Calculated properties

Sc3Ga2Al2N7 (R3m) was studied in PBEsol, where its average electron effective mass equals 0.38 m_0.

TiHf2VO8 (C222) (biaxially strained by +1% in the (100) plane) was studied in r2SCAN, where its d_max from V to its first coordination shell equals 1.967 angstrom and its relative change in the (100) interplanar spacing equals -1.173 %.

Within MACE-MPA-0 (machine-learned potential), Cr7Sn (Pm-3) is found to have a polycrystalline longitudinal sound velocity of 6.077 km s⁻¹, a vt (polycrystal) of 3.080 km s⁻¹ and a Debye temperature derived from elastic moduli of 441.8 K.

YAu2Sn2 (P4/nmm) was studied in HSEsol, where its theoretical VBM–CBM gap equals 0.00 eV.

Within LDA, BaNiGe2 (Cmcm) is found to have a theoretical VBM–CBM gap of 0.00 eV.

Within WC, CrPt12 (Im-3) (remark: not the ground state) is found to have a theoretical VBM–CBM gap of 0.00 eV.

V2PdCu (P4/mmm) was studied in PET-OMat-S (machine-learned potential), where its elastic stiffness constant C44 equals 106.7 GPa and its VRH Poisson's ratio equals 0.328.

W2TiO6 (P-6m2) was studied in r2SCAN (remark: doubtful: it includes the strain energy of another functional's geometry), where its formation energy per atom equals -2.25 eV atom⁻¹.

Nb6GeSb (Pm-3) was studied in r2SCAN, where its cell parameter a equals 5.218 angstrom, its mass density equals 8.786 g/cm³ and its average nearest-neighbor distance ⟨dNN⟩ equals 2.657 angstrom.

CaTi2O4 (Cmcm) was studied in GFN1-xTB (tight binding), where its N(E) within ~0.4 eV of EF equals 0.847 states/eV per atom.

Sn3O4 (P21/c) ([001] axis strained by +1.5%, remaining dimensions unchanged) was studied in B3LYP, where its theoretical VBM–CBM gap equals 3.09 eV. When Sn3O4 (P21/c) is measured, the band gap is 2.61 eV (nanostructure, diffuse reflectance).

Within PET-OMat-S (machine-learned potential), Mn2FeAs (F-43m) (+3% biaxial strain in the (110) plane) is found to have a strain energy of 16.55 meV atom⁻¹ and an average in-plane stress (tensile positive) of 6.885 GPa.

Within CHGNet 0.3.0+D3(BJ) (machine-learned potential), C20H8Cl4N2 (P21/c) is found to have a cell volume per atom of 11.5 Å³ per atom. Experimentally, it has a volume of 11.88 Å³/atom (150 K, diffraction).

MgAl10O16 (R3m) was studied in G0W0+BSE, where its index of refraction at 589 nm (excitons included) equals 1.714. Measurements on MgAl10O16 (spinel, Fd-3m) find a refractive index of 1.729 (at 589 nm, synthetic).

VMo3S7Se (P3m1) (with the lattice vectors of VSn3S7Se) was studied in TM, where its magnetization M equals 0.43 μB per atom.

La2Si2O7 (P21) was studied in r2SCAN+D3(BJ) (remark: without LO-TO splitting), where its highest-frequency Γ mode without LO–TO splitting equals 959 cm-1.

Within SOGGA, K2HgSiTe4 (P42/mcm) (P-42m order with 0% unlike pairs) is found to have a formation energy per atom of -0.44 eV atom⁻¹.

Rh2Pd3 (R-3m) was studied in PET-OMat-S (machine-learned potential), where its G_Hill equals 68.55 GPa, its VRH Young's modulus equals 182.9 GPa, its elastic stiffness constant C11 equals 302.5 GPa, its elastic stiffness constant C12 equals 139.2 GPa, its elastic stiffness constant C13 equals 115.2 GPa and its elastic stiffness constant C33 equals 309.5 GPa.

Zr4FeIr3 (I4/mmm) was studied in r2SCAN, where its elastic stiffness constant C13 equals 151.1 GPa, its elastic stiffness constant C33 equals 225.6 GPa, its elastic stiffness constant C44 equals 55.11 GPa, its largest on-site spin moment equals 2.225 μB, its VRH Poisson's ratio equals 0.376 and its polycrystalline longitudinal sound velocity equals 4.574 km s⁻¹.

NbFeAs (P-62m) was studied in LDA (remark: not the ground state), where its formation energy per atom equals -0.55 eV atom⁻¹.

WGe2 (I4/mmm) (biaxially strained by +2.4% in the (110) plane) was studied in PBEsol+D3(BJ)+SOC, where its N(E) within ~0.2 eV of EF equals 0.328 states/eV per atom and its mean magnitude of the group velocity on the Fermi surface equals 4.427 10⁵ m/s.

BiFeO3 (R3m) was studied in HSE06, where its largest on-site spin moment equals 4.243 μB. Measurements on BiFeO3 (perovskite, R3c) find an ordered moment of 3.7 μB (for Fe, neutron diffraction).

Within HSE06+D3(BJ), C2H6Br2SSe (P21/c) (pressure: 1 GPa) is found to have a theoretical VBM–CBM gap of 3.40 eV.

Within PBEsol, Gd2Mn2O7 (C2/m) is found to have a magnetization M of 1.82 μB per atom.